{"formula": "hexagonal Laves phase Os₂Zr", "xc": "PBE", "volume [Å³ per atom]": 17, "expt.": "volume = 16.57 Å³/atom (diffraction)"}
{"formula": "trigonal I₆Na₃Sc", "sg": "P-31c, No. 163", "xc": "r2SCAN+rVV10", "volume [Å³ per atom]": 37}
{"formula": "monoclinic K₃MoF₆ (potassium hexafluoromolybdate(III))", "sg": "P2₁/c, No. 14", "xc": "r2SCAN+U", "volume [Å³ per atom]": 17}
{"formula": "BaHg2Sn2", "sg": "I4/mmm", "xc": "r2SCAN", "volume [Å³ per atom]": 30}